DFT results

Crystal  Space group  Case  Method  Remark  Result  measured
LuGa2AlS6  R3  -  DFT (r2SCAN)  -  theoretical min. direct gap 1.625 eV  -
LaYCo6Sn4  P6/mmm  -  BLYP  -  mean atomic volume 18.9 Å3/atom  -
Cu4CdZnSn2S8  P-42m  -  DFT (PBEsol)  -  enthalpy of formation -0.46 eV/atom  -
Ru2IrNi  P-6m2  -  vdW-DF2  -  DOS near EF (about ±0.2 eV) 1.266 states/eV per atom  -
BaPd2PSb  P4mm  -  DFT (PBEsol)  -  enthalpy of formation -0.75 eV/atom  -
GaAl5P3As3  P3m1  at 2 GPa  DFT (PBEsol)  -  mean atomic volume 21.1 Å3/atom  -
Hf3TaTi2N6  C2/m  -1.5% biaxial strain in the (001) plane  DFT (r2SCAN)  -  lattice parameter along the a axis 9.723 Å; lattice constant b 4.356 Å; cell length c 6.309 Å; ρ_calc 11.74 g/cc; average nearest-neighbor distance 2.171 Å; distance from hafnium to the closest atom in its first coordination shell 2.178 Å  -
Na3Eu3GeAs4  P63mc  -  PBE+U  -  largest atomic spin magnetic moment 6.750 μ_B  -
Sc2GaN3  I4/mmm  on the lattice of Sc2InN3  HSEsol  -  theoretical min. direct gap 1.690 eV  -
MgLu2Se4  Fd-3m  -  DFT (PBE)  -  enthalpy of formation -1.65 eV/atom  -
ordered Mg0.4Zn0.6O  Imm2  +1% biaxial strain in the (001) plane  DFT (r2SCAN)  -  strain energy per atom 0.806 meV/atom; ⟨σ∥⟩ (tension positive) 0.946 GPa  -
NiPt3Al6  P3m1  -  PET-OMat-S (machine-learned potential)  -  enthalpy of formation -0.89 eV/atom  -
half-Heusler DyPtBi  -  +1% biaxial strain in the (001) plane  DFT (PBE)  -  mean atomic volume 26.2 Å3/atom  -
WVS4  P-6m2  -  DFT (r2SCAN)  -  DOS near EF (about ±0.2 eV) 0.095 states/eV per atom; spin polarisation in the vicinity of the Fermi level -52.17 %; largest atomic spin magnetic moment 0.965 μ_B  -
PdIn  Pm-3m  -1.5% uniaxial strain along [001]  PET-MAD-S 1.6 (machine-learned potential)  -  mean atomic volume 17.5 Å3/atom  -
Li3CuB4C4  P2/m  +3% uniaxial strain along [001]  PET-OMat-S (machine-learned potential)  -  mean atomic volume 8.1 Å3/atom  -
WSSe  -  sheet  PET-OMat-S (machine-learned potential)  -  average in-plane Young's modulus of the sheet 117.5 N/m  -
MgZnO2  Pmn21  +0.5% biaxial strain in the (001) plane  SevenNet-l3i5 (machine-learned potential)  -  mean atomic volume 12.9 Å3/atom  -
ScNbB4  P6/mmm  -  WC  -  mean atomic volume 9.4 Å3/atom  -
rock-salt MgS  Fm-3m  -  DFT (PBEsol)  without LO-TO splitting  highest-frequency Γ mode without LO–TO splitting 244 cm^-1  highest zone-centre phonon = 240 cm⁻¹ (infrared spectroscopy)
CdZnSSe  Cm  -  SCAN  -  hole effective mass mh* harmonically averaged over directions 0.364 m0  -
ordered CsCl0.5Br0.5  P4/mmm  -1.5% biaxial strain in the (001) plane  DFT (PBEsol)  -  mean atomic volume 35.1 Å3/atom  -
CoAl  R-3m  spins alternating (10-11) planes  DFT (PBEsol)  -  ρ_calc 6.022 g/cc; average nearest-neighbor distance 2.462 Å  CoAl (B2, Pm-3m): density = 6.14 g/cm³ (from lattice parameters)
Nb2O5  Cmmm  +1.6% uniaxial strain along [100]  DFT (r2SCAN)  -  theoretical band gap 1.86 eV  Nb2O5 (phase not stated): band gap = 3.4 eV (n-type)
BN  P63/mmc  +0.5% biaxial strain in the (0001) plane  HSE06@PBE  -  theoretical band gap 4.84 eV  unstrained BN (hexagonal (h-BN), P63/mmc): band gap = 5.8 eV (reflection)
Mo2VReS8  Pmm2  -1.2% biaxial strain in the (010) plane  PBE+D3(BJ)  -  DOS near EF (about ±0.4 eV) 0.398 states/eV per atom; strain energy per atom 3.654 meV/atom; ⟨σ∥⟩ (tension positive) -2.780 GPa  -
Ta3Al  Pm-3n  on the lattice of W3Al  PET-OMat-S (machine-learned potential)  without LO-TO splitting  highest-frequency Γ mode without LO–TO splitting 348 cm^-1  -
MgZnAl4O8  F-43m  -  PW91  -  enthalpy of formation -2.89 eV/atom  -
WV3Si2Ge2  Pm  +4.5% shear strain between [010] and [100]  optB88-vdW  -  theoretical band gap 0.00 eV  -
CdNiS2  R3m  -  DFT (PBE)  -  total magnetic moment per atom 0.31 μ_B/atom  -
CoNiAl  P3m1  -  DFT (PBEsol)  -  lattice parameter along the a axis 2.600 Å; cell length c 5.845 Å; ρ_calc 7.019 g/cc; average nearest-neighbor distance 2.459 Å; distance from cobalt to the closest atom in its first coordination shell 2.460 Å; maximum distance from Co to its first-shell neighbors 2.600 Å  -
Ba2ZrPbO6  P4/mmm  P4/mmm order with 33% unlike pairs  PET-OMAD-S (machine-learned potential)  -  energy per atom referenced to the Fm-3m atomic arrangement 16.34 meV/atom  -